{"formula": "orthorhombic NbLa3O7", "sg": "Cmcm, no. 63", "xc": "r2SCAN", "total magnetic moment per atom [μB/atom]": 0.00}
{"formula": "ScMoO4", "sg": "P2/c", "xc": "r²SCAN+U", "total magnetic moment per atom [μB/atom]": 0.00}
{"formula": "MnFe6Ga6", "sg": "Immm", "xc": "r2SCAN", "total magnetic moment per atom [μB/atom]": 1.31}
{"formula": "1T-CrTe2", "sg": "P-3m1", "xc": "rev-vdW-DF2", "remark": "the magnetic order is undecided", "total magnetic moment per atom [μB/atom]": 0.81, "experimental value": "saturation moment per atom = 0.5667 μB"}
{"formula": "orthorhombic Al4CuMn3", "sg": "Pmmm, no. 47", "xc": "r2SCAN", "total magnetic moment per atom [μB/atom]": 0.00}
{"formula": "cubic HfSr6O8", "sg": "Fm-3m, no. 225", "xc": "r2SCAN", "total magnetic moment per atom [μB/atom]": 0.00}
{"formula": "monteponite (cadmium monoxide)", "xc": "HSE06", "total magnetic moment per atom [μB/atom]": 0.00}
{"formula": "trigonal Cu2CeSrGe2", "sg": "P-3m1, no. 164", "xc": "r2SCAN", "remark": "the magnetic order is undecided", "total magnetic moment per atom [μB/atom]": 0.00}